Calculated properties

PBE gives the F1 K1 (0 0 1) surface [Fm3̄m] (10.8 Å slab) a conduction band minimum below the vacuum level of 0.83 eV.
PBEsol predicts that neutral La on the Sc site (LaSc) in orthorhombic LaScO₃ (calculated in a cell of 40 atoms) has an avg. 1NN radial relaxation around the defect (+ outward, − inward) of 0.187 Å and a largest displacement magnitude among host-lattice atoms of 0.264 Å.
HSE06@PBE gives the (110) surface of NbNO [I41md] (8.4 Å film) a theoretical minimum vertical band gap of 3.117 eV. Experimentally, NbNO (P21/c) has a band gap of 2.1 eV (film).
PBE gives the (11-20) surface of CoAg2Sn2 [P-6m2] (8.8 Å film) (remark: doubtful: it includes the strain energy of another functional's geometry) a specific surface energy of 0.76 J/m2.
rev-vdW-DF2 predicts that the neutral Te vacancy (VTe) in S2 Se1 Te1 W2 [P3m1] (24-atom cell, μ_i = μ_i(pure element)) has an energy of formation of 1.64 eV.
r²SCAN gives the Nb1 Ti5 (0 1 0) surface [Cm] (7.1 Å slab) a N(E) within ~0.2 eV of E_F of 1.087 states/eV per atom.
PBE0@PBE predicts that Pb-site In (InPb) in matlockite (PbFCl) [P4/nmm] (12.5% In-doped, under -1.5% (001) epitaxial strain) (remark: doubtful) has a theoretical maximum gap around the Fermi energy of 1.974 eV. Experiment gives undoped PbFCl (P4/nmm) a band gap of 5.2 eV (single crystal, reflection spectroscopy).
PBEsol predicts that Al1 Ga1 La2 O6 [I4/m] has a cell volume per atom of 11.2 Å³ per atom.
PBE gives Ge1 Ni2 Si1 [Pmc2₁] a N(E) within ~0.2 eV of E_F of 0.306 states/eV per atom.
HSE06 gives the Ge1 Mg6 Si1 Sn1 (1 0 0) surface [Imm2] (9.2 Å slab) a conduction band minimum below the vacuum level of 3.14 eV.
PBEsol gives Hf substituting for Nb in YNbB4 [Pmmm] (1 in 4) a substitutional energy of -0.63 eV.
PBE predicts that neutral Si on the N site (SiN) (next to 4 Hf) in Hf5 N8 Si1 [F4̄3m] (28-atom cell, μ_i = μ_i(pure element)) (remark: doubtful) has an energy of formation of 5.13 eV.
PBE gives the neutral N interstitial (Nᵢ) in Ir1 O4 Rh1 [Cmmm] (24-atom cell, μ_i = μ_i(pure element)) an energy of formation of 3.76 eV.
PBE predicts that neutral Mo on the S site (MoS) (next to 3 Mo) in Mo1 S4 W1 [P6̄m2] (calculated in a cell of 24 atoms) has a total spin magnetic moment of the cell of 2 μ_B and a highest spin moment of any atom of 2.282 μ_B.
r²SCAN+rVV10 gives the neutral Sc vacancy (VSc) in Al3 O6 Sc1 [R3] (calculated in a cell of 40 atoms) a total spin magnetic moment of the cell of 3 μ_B and a highest spin moment of any atom of 0.494 μ_B.
rVV10 predicts that F8 Ge2 Pb1 Sn1 [P1] has a ρ_calc of 5.370 g/cm3, an average distance from each atom to its closest neighbor of 2.053 Å, a unit-cell edge length a of 4.418 Å, a lattice parameter b of 5.480 Å, a lattice constant c of 7.960 Å and an average nearest-neighbor distance around Sn (CN = 4) of 2.301 Å.
LDA predicts that Zn-site Ga (GaZn) in Al5 Zn2 [C2/m] (sublattice concentration 1/10) (remark: doubtful) has a N(E) within ~0.4 eV of E_F of 0.358 states/eV per atom.
PW91 gives the alpha-cristobalite SiO₂ (0 0 1) surface [P4₁2₁2] (7.1 Å slab) a valence band maximum below the vacuum level of 7.90 eV. In experiments on SiO2 (amorphous), the ionisation energy is 9.4 eV.
r²SCAN+rVV10 predicts that a neutral Te vacancy (site 5 of 7) in Ge2Sb4SeTe7 [P1] (28-atom cell, from the pure elements) has an energy of formation of 1.50 eV.
MACE-MPA-0 (machine-learned potential) gives the zinc-blende SiGe (1 1 0) surface (slab thickness 4.0 Å, H-passivated) a γ (relative to bulk and molecular H₂) of 0.119 J/m2.
LDA predicts that Cd4 Te5 Zn1 [Cm] has a theoretical maximum gap around the Fermi energy of 0.492 eV and a theoretical energy gap between occupied and unoccupied states of 0.492 eV. As measured, Cd0.8Zn0.2Te (alloy, F-43m) has an optical gap of 1.57 eV (300 K, transmission cut-on energy, optical transmission).
PBEsol predicts that the (101) surface of IrCoSi4 [P4/mmm] (12.8 Å film) has an electron work function of 5.06 eV.
PBEsol predicts that Hg-site Ga (GaHg) in Ca1 Hg1 [Cmmm] (biaxial ε_∥ = +1% on (110), doping level 1/16) has a unit-cell edge length a of 5.213 Å, a lattice parameter b of 5.312 Å, a lattice constant c of 3.756 Å, a ⟨d_NN⟩ (dopant site, 8-fold coordination) of 3.211 Å and a per-atom volume change ΔV/V_0 of -0.278 %.
PBE+D3(BJ) predicts that S-site Sb (SbS) (next to 2 Nb and 1 W) in Nb1 S2 Se2 W1 [Cm] (sublattice concentration 1/12) (remark: doubtful: the average over energy may be far from the value at the Fermi level itself, and can even change the other way) has a N(E) within ~0.4 eV of E_F of 0.433 states/eV per atom.